Simulation summary

Q: What does PBE0@PBE give for the (110) surface of delta-H4NBr (5.6 Å film)?
A: The calculated band gap E_g is 5.7 eV.

Q: What does MS2 give for the (0001) surface of 4H-Cu (14.7 Å film)?
A: The electronic DOS in a window of about ±0.2 eV centered on the Fermi energy is 0.340 states/eV per atom.

Q: What does DFT-PBE give for the (11-20) surface of Pb4 S5 Sn1 [R-3m, rhombohedral] (6.3 Å film)?
A: The electron affinity is 3.9 eV.

Task: estimate the DFT-PBEsol result for In [Fm-3m].
Answer: cell volume per atom 25 Å³/atom
Measurements on In (I4/mmm) find a volume of 26.14 Å³/atom (diffraction).

Task: estimate the DFT-PBE result for PtNi6 [C2/m].
Answer: calculated band gap E_g 0.0 eV

Task: estimate the DFT (LDA) result for HfPI [P3m1].
Answer: cell volume per atom 25 Å³/atom

Task: estimate the DFT-r2SCAN result for the (11-20) surface of C2 Nb1 Si1 [R3m, rhombohedral] (9.6 Å film).
Answer: electronic DOS in a window of about ±0.2 eV centered on the Fermi energy 0.282 states/eV per atom

Q: What does r²SCAN+D3(BJ)-ATM give for Cd1 Mg2 O6 Zn3 [P31m, trigonal]?
A: The cell volume per atom is 12 Å³/atom.

Q: What does PBE+D3(BJ) give for a two-dimensional (2D) nanosheet of O4 Sn3 Zn1 [Pmm2, orthorhombic] (2 layers)?
A: The nearest-neighbor distance averaged over all atoms is 2.121 Å, the thickness between the outermost atoms is 7.155 Å and the mean interlayer spacing ⟨d⟩ is 4.784 Å.

Task: estimate the DFT-PBEsol result for the (010) surface of Al2 N3 Ti1 [Pmmn, orthorhombic] (6.1 Å film).
Answer: γ_surf 1.6 J/m²

Q: What does PBE+D3(BJ) give for the (11-20) surface of Al4 Li5 [P-3m1, trigonal] (4.5 Å film) (remark: doubtful: it includes the strain energy of another functional's geometry)?
A: The γ_surf is 1.0 J/m².

Q: What does PBE+D3(BJ) give for a sheet of WTeSe [C2/m] (1 layer)?
A: The directional harmonic mean hole mass ⟨1/m_h*⟩⁻¹ is 0.457 m_e.